Measurements on Ag3PO4 (P-43n) find a volume of 13.68 Å³/atom (diffraction). r²SCAN gives Ag3PO4 (space group R3c) an atomic volume of 13.6 Å3/atom.
r²SCAN predicts that the (100) Rh4Ni5 surface (space group I4/mmm) (3.9 Å thick layer) has a specific surface energy of 2.43 J/m2.
GGA-PBEsol predicts that TlIn2N3O6 (space group C2) has an effective mass of electrons of 0.77 m_0.
r²SCAN predicts that O substituting for F (site 1 of 4) in Au3F8 (space group P21/c) (6.25% O) (remark: doubtful: the smearing may have much effect on the result) has an average DOS within approximately ±0.4 eV of the Fermi level of 0.235 states/eV per atom.
mBEEF predicts that InSnSb (space group R3m) has an average DOS within approximately ±0.2 eV of the Fermi level of 0.429 states/eV per atom.
PBEsol+DMFT predicts that Ge_{Ga} (9-fold site) in MnGa5 (space group I4/mcm) (substitution level 1/20) has a largest long-lived d-shell local moment in the paramagnetic state of 2.077 μB and a largest unscreened (instantaneous) d-shell local moment of 2.678 μB.
r²SCAN gives ZrFe5Ga7 (space group C2) an a-axis lattice constant of 9.926 Å, a b-axis lattice constant of 8.545 Å and a cell parameter along the c axis of 5.031 Å.
GGA-PBEsol gives the (010) ordered In0.5Al0.5Se surface (space group Cc) (13.0 Å thick layer) an average nearest-neighbor distance ⟨dNN⟩ of 2.480 Å, a film thickness (nucleus to nucleus) of 11.73 Å and a shortest interatomic distance of 2.301 Å.
RS-DDH predicts that neutral Tl_{i} in Fr2ScTlBr6 (space group Fm-3m) (supercell of 30 atoms) has a calculated widest gap in the density of states around EF of 2.851 eV, a calculated energy gap between occupied and unoccupied states of 0.964 eV, a net μ_spin per cell of 1 μB and a highest spin moment of any atom of 0.284 μB.
GGA-PBEsol gives Cd_{Al} (next to 6 Al, 4 Pt and 4 Rh) in RhPtNiAl3 (space group P4mm) (substitution level 1/12) an average DOS within approximately ±0.4 eV of the Fermi level of 0.373 states/eV per atom.
HISS gives the (001) HfZrCuSi4 surface (space group Cmcm) (9.1 Å thick layer) an average DOS within approximately ±0.2 eV of the Fermi level of 0.331 states/eV per atom.
PET-MAD-S 1.6 (machine-learned potential) gives In4AlPAs4 (space group I-4m2) an atomic volume of 26.7 Å3/atom.
HSE gives Cu2InSn (space group Pmmn) an average DOS within approximately ±0.2 eV of the Fermi level of 0.288 states/eV per atom.
mBEEF predicts that the (100) surface of TaPd2 (space group Immm) (5.7 Å film) has a work function φ of 4.40 eV.
GGA-PBEsol gives Ti2Pd2GaBi (space group I-42d) an atomic volume of 18.8 Å3/atom.
r²SCAN gives a (100)-oriented film of ScRhPtIn (approximately 11 Å thick) an average DOS within approximately ±0.2 eV of the Fermi level of 0.409 states/eV per atom.
r²SCAN predicts that the (010) Ir2Sn3 surface (space group C2/c) (9.0 Å thick layer) has a work function φ of 4.27 eV.
GGA-PBEsol gives a neutral O vacancy (site 1 of 4) in MgV2P2O10 (space group C2/m) (30-atom cell) a greatest distance moved by any host atom of 0.424 Å.
SG4 predicts that Ti4VGa5 (space group P4/mmm) has an average DOS within approximately ±0.2 eV of the Fermi level of 0.691 states/eV per atom.
HSE gives neutral V_{Ti} in Ti2Ta3Ge3 (space group P6_3/mcm) (supercell of 32 atoms) an average DOS within approximately ±0.4 eV of the Fermi level of 0.546 states/eV per atom.
GGA-PBEsol predicts that neutral P_{i} in ordered In0.75Ga0.25P (space group Pmm2) (32-atom supercell, referenced to the pure elements) has a defect formation enthalpy ΔHf of 2.63 eV.
HSE predicts that neutral V_{S} (site 5 of 5) in Cd5ZnS5Te (space group Cm) (36-atom supercell, referenced to the pure elements) (remark: doubtful: it includes the strain energy of another functional's geometry) has a defect formation enthalpy ΔHf of 2.97 eV.
HISS+SOC gives an ultrathin sheet of HfPt2S6 (space group R-3) (3 layers thick) an E_vac − E_VBM of 7.10 eV.
r²SCAN gives Cu_{Ge} in BaGa2Ge2 (space group P-3m1) (25% Cu doping) an average DOS within approximately ±0.4 eV of the Fermi level of 0.370 states/eV per atom.
HSE predicts that the (10-10) YZn2Ga surface (space group P6_3/mmc) (3.7 Å thick layer) (remark: doubtful: it includes the strain energy of another functional's geometry) has a specific surface energy of 1.39 J/m2.
vdW-DF2 gives K4InCl5 (space group I4/m) an effective mass of electrons of 0.66 m_0.
BEEF-vdW predicts that neutral Sn_{Ag} (site 4 of 6) in Ag15InSn4 (space group P4/mmm) (40-atom supercell, referenced to the pure elements) (remark: doubtful: it includes the strain energy of another functional's geometry) has a defect formation enthalpy ΔHf of 0.84 eV.
HSE06+D3(BJ) gives As substituting for Se (site 4 of 4) in Ga3Se2S (space group P3m1) (1 in 12) (remark: doubtful: a missing or small moment may come from starting with too little spin, or none) a calculated widest gap in the density of states around EF of 1.155 eV and a calculated energy gap between occupied and unoccupied states of 0.000 eV.
HSE gives a (0001)-oriented film of MnPt2Ni9 (~12 Å slab cut parallel to {111} of the cubic parent structure, with Pd occupying the outermost Ni sites) a calculated bandgap of 0.00 eV.
r2SCAN+D3(BJ) predicts that Nb_{Ta} in TaRu3B (space group Pm-3m) (substitution level 1/8) has an average DOS within approximately ±0.4 eV of the Fermi level of 0.281 states/eV per atom.
MACE-MPA-0 (machine-learned potential) predicts that MgNi2Cu3 (space group R-3m) (remark: without LO-TO splitting) has a highest Γ-point phonon frequency of 324 cm^-1.
GGA-PBEsol predicts that the (0001) Fe2Co2Al surface (space group R-3m) (12.3 Å thick layer) has a work function φ of 4.18 eV.